Calculated properties

LiMg$_{6}$InS$_{8}$ [Fm$\bar{3}$m, no. 225]
functional: r²SCAN
crystallographic density D$_{x}$: 3.04 g/cm³
energy relative to competing phases: 15 meV atom⁻¹
cohesive energy per atom: 3.89 eV atom⁻¹

La$_{3}$CuO$_{6}$ [P2/m, no. 10], (012) facet
functional: r2SCAN+U+rVV10
γ$_{surf}$: 1.2 J/m²

Y3Ge5Br [I-4m2], (001) surface
functional: r2SCAN+rVV10
vacuum work function: 3.4 eV

LaAg$_{35}$ [P4/mmm, no. 123]
functional: r²SCAN
V/N: 18 Å^3/atom

CdZnBe3S5 [P21]
functional: HSEsol
V/N: 17 Å^3/atom

Ta$_{2}$WC$_{3}$ [P$\bar{6}$m2, no. 187], (10$\bar{1}$1) facet
functional: r²SCAN
γ$_{surf}$: 2.9 J/m²

Mo$_{2}$Re$_{3}$O$_{2}$N$_{8}$H$_{5}$ [Cm, no. 8], scheme: MBD-FI, parts: layers
functional: HSE06+TS (on r2SCAN+rVV10's structures)
HSE06+TS exfoliation energy: 141.3 meV/Å^2

Fe(SCN)2 [C2/m]
functional: r2SCAN+rVV10
crystallographic density D$_{x}$: 2.49 g/cm³
energy relative to competing phases: 365 meV atom⁻¹
cohesive energy per atom: 5.05 eV atom⁻¹

Lu4O2NH5 [P-42m]
functional: r²SCAN
B$_{0}$: 121 GPa

Pd$_{5}$Au$_{4}$Sn [P4/m, no. 83], (201) facet
functional: r²SCAN
γ$_{surf}$: 1.4 J/m²

Pb7Hf3O20 [Cmmm]
functional: r2SCAN+rVV10
crystallographic density D$_{x}$: 9.46 g/cm³
cohesive energy per atom: 5.13 eV atom⁻¹

AgCuGaBS$_{4}$ [I$\bar{4}$, no. 82], P substituting for S ($\mathrm{P_{S}}$)
functional: the study of a defect (r2SCAN+rVV10, against HSE06's band edges)
E$_{form}$ (mid-gap Fermi level, growth conditions favoring the defect): 1.00 eV
acceptor-related emission peak energy: 1.55 eV

Ni$_{13}$Pd$_{4}$PtIn$_{6}$N$_{4}$ [P4/mmm, no. 123]
functional: r²SCAN
crystallographic density D$_{x}$: 10.07 g/cm³
energy relative to competing phases: 40 meV atom⁻¹
cohesive energy per atom: 4.35 eV atom⁻¹
DOS(E$_{F}$): 0.47 per eV per atom

Cu3VO4 [I-42m]
functional: GGA-PBEsol
crystallographic density D$_{x}$: 5.64 g/cm³
energy relative to competing phases: 57 meV atom⁻¹

LaNiSi2 [Cmcm], (131) surface
functional: r²SCAN
r2SCAN E$_{ads}$(CH$_{4}$, molecular): -0.22 eV

Li4HgGe2O7 [Cc]
functional: r²SCAN
total magnetic moment per atom: 0.0 μ_B/atom

Na8Al6HSi6O26F [P1], (101) surface
functional: r²SCAN
γ$_{surf}$: 1.1 J/m²

Ba$_{2}$CoSbO$_{6}$ [Amm2, no. 38]
functional: r2SCAN+U
total magnetic moment per atom: 0.0 μ_B/atom

orthorhombic GeS
functional: HSE06+D3
V/N: 21 Å^3/atom
measured: volume 20.54 Å³/atom (diffraction)

AgZn6AlTe2S6 [Fmm2]
functional: r²SCAN
total magnetic moment per atom: 0.0 μ_B/atom

La$_{2}$Ta$_{2}$C$_{3}$ [C2/m, no. 12], (001) facet
functional: r²SCAN
vacuum work function: 2.6 eV

CsSc3Te4 [R-3m]
functional: r²SCAN
crystallographic density D$_{x}$: 5.22 g/cm³
energy relative to competing phases: -3 meV atom⁻¹
cohesive energy per atom: 4.14 eV atom⁻¹
DOS(E$_{F}$): 0.34 per eV per atom

Ba$_{2}$SrCa$_{2}$Si$_{2}$N$_{6}$ [C2/c, no. 15]
functional: an estimate of Ce³⁺'s light (r2SCAN+U ΔSCF and a learned potential's force constants)
estimated Ce³⁺ Stokes shift: 0.66 eV
estimated PL linewidth of each Ce(III) doublet component at room temperature: 336 meV

CsCl-type LiPd [Pm-3m], (110) surface
functional: r²SCAN
γ$_{surf}$: 1.1 J/m²